{"formula": "ordered WTe0.5S1.5", "sg": "#156", "xc": "r²SCAN", "ρ [g/cc]": 7.91, "formation energy with respect to competing phases [meV/atom]": 73, "cohesive energy (E_coh) [eV/atom]": 5.14}
{"formula": "Zn2In2GaAs3Te2", "sg": "P1", "xc": "r2SCAN+rVV10", "heat of formation [eV/atom]": -0.4}
{"formula": "Mg8Be8PbSn15P32", "sg": "#82", "xc": "r2SCANh", "magnetization M [μB per atom]": 0.0}
{"formula": "LiNbO3-type lithium tantalate", "experiment": "formation enthalpy -1416 kJ/mol (rhombohedral, powder, 298 K, oxide melt solution calorimetry with thermochemical cycle)", "xc": "r2SCAN+rVV10", "heat of formation [eV/atom]": -3.0}